Calculated properties

Within PBE, ordered ZnS₀.₂₅Se₀.₅Te₀.₂₅ in Fmm2 is found to have an average volume per atom of 24 Å³/atom.

germanane (GeH) in P-3m1 was studied in rev-vdW-DF2 (remark: doubtful: two programs disagree under rev-vdW-DF2), where its average volume per atom equals 18 Å³/atom.

Ta₃CrV₂C₆ in C2/m (+0.8% biaxial strain parallel to (100)) was studied in PET-OMat-S (machine-learned potential), where its average volume per atom equals 10 Å³/atom.

Experimentally, unstrained HfN (Fm-3m) has a volume of 11.53 Å³/atom (diffraction). Within PET-OMat-S (machine-learned potential), HfN in P6₃/mmc (+1% biaxial strain parallel to (0001)) is found to have an average volume per atom of 12 Å³/atom.